Computed values

Calculations on ordered Si0.5Ge0.25Sn0.25 (Fmm2, #42) (-1% strain applied along the [010] axis) with DFT-PBEsol yield a Voigt–Reuss–Hill shear modulus of 31.97 GPa, a Hill Young's modulus E_H of 82.48 GPa, a strain-induced change in total energy of 0.520 meV per atom, a longitudinal stress in uniaxial tension (+) or compression (−) of -0.647 GPa, a Poisson's ratio (Voigt–Reuss–Hill average) of 0.290 and a longitudinal sound speed in the polycrystalline material of 5.139 km/s.
Calculations on Bi1 Se2 Tl1 (R-3m, #166) with PET-OMAD-S (machine-learned potential) yield a Voigt–Reuss–Hill shear modulus of 18.98 GPa, a Hill Young's modulus E_H of 49.06 GPa, an elastic modulus C11 of 69.64 GPa, an elastic modulus C12 of 23.24 GPa, an elastic modulus C13 of 30.75 GPa and an elastic modulus C33 of 48.76 GPa.
With DFT-PBEsol, we obtain for Al1 B2 N2 P1 (P3m1, #156) (-1% equibiaxial strain in (0001)) a Voigt–Reuss–Hill shear modulus of 106.2 GPa, a Hill Young's modulus E_H of 273.1 GPa, an elastic modulus C11 of 356.9 GPa, an elastic modulus C12 of 134.8 GPa, an elastic modulus C13 of 102.3 GPa and an elastic modulus C33 of 537.1 GPa.
Calculations on ordered LiI0.25Br0.75 (Pm-3m, #221) with PET-OMAD-S (machine-learned potential) yield a Voigt–Reuss–Hill shear modulus of 17.32 GPa, a Hill Young's modulus E_H of 43.15 GPa, a frequency of the highest optical mode at Γ in the computed cell of 298.8 1/cm, an enthalpy of mixing ΔH_mix from the Fm-3m end members LiBr and LiI of 21.38 meV per atom, a Poisson's ratio (Voigt–Reuss–Hill average) of 0.245 and a longitudinal sound speed in the polycrystalline material of 3.669 km/s.
Calculations on Bi2 Mg3 (C2/m, #12) with DFT-PBEsol yield a Voigt–Reuss–Hill shear modulus of 15.58 GPa, a Hill Young's modulus E_H of 41.37 GPa, a Poisson's ratio (Voigt–Reuss–Hill average) of 0.328, a longitudinal sound speed in the polycrystalline material of 3.203 km/s, a polycrystalline shear wave velocity of 1.622 km/s and a Debye temperature Θ_D from the average sound velocity of 179.3 K. Experiment gives Bi2 Mg3 (P-3m1) a shear modulus of 13.4 GPa (resonant ultrasound spectroscopy), a Young's modulus of 36 GPa (by resonant ultrasound spectroscopy), a longitudinal speed of sound of 3.12 km/s (polycrystal, resonant ultrasound spectroscopy), a transverse speed of sound of 1.52 km/s and a Debye temperature of 175 K (single crystal, calorimetric, T^3 term of low-temperature heat capacity).
With PET-OMAD-S (machine-learned potential), we obtain for rutile-type SiO2 a Voigt–Reuss–Hill shear modulus of 203.8 GPa, a Hill Young's modulus E_H of 492.4 GPa, an elastic modulus C11 of 402.1 GPa, an elastic modulus C12 of 189.9 GPa, an elastic modulus C13 of 179.9 GPa and an elastic modulus C33 of 687.0 GPa. In experiments on it, the shear modulus is 220 GPa (stishovite), the Young's modulus is 536.2 GPa (stishovite), the C11 is 455 GPa (single crystal, Brillouin scattering), the C12 is 211 GPa (stishovite (rutile structure), 298 K), the C13 is 192 GPa (single crystal, Brillouin scattering) and the C33 is 776 GPa (stishovite (rutile structure), 298 K).
Calculations on Ge1 Mg1 N2 (R3m, #160) with DFT-PBEsol yield a Voigt–Reuss–Hill shear modulus of 69.64 GPa, a Hill Young's modulus E_H of 178.8 GPa, an elastic modulus C11 of 260.0 GPa, an elastic modulus C12 of 93.06 GPa and an elastic modulus C13 of 58.87 GPa.
Calculations on wurtzite InN (at p = 1.5 GPa) with DFT-PBEsol yield a Voigt–Reuss–Hill shear modulus of 53.57 GPa, a Hill Young's modulus E_H of 142.9 GPa, an elastic modulus C11 of 221.8 GPa, an elastic modulus C12 of 115.2 GPa, an elastic modulus C13 of 96.07 GPa and an elastic modulus C33 of 228.7 GPa. Experiment gives InN (P63mc) a C11 of 225 GPa (film, grazing-incidence inelastic x-ray scattering), a C13 of 108 GPa (film, grazing-incidence inelastic x-ray scattering) and a C33 of 265 GPa (film, grazing-incidence inelastic x-ray scattering). Experiment gives InN (wurtzite, P63mc) at ambient pressure a C12 of 104 GPa (300 K).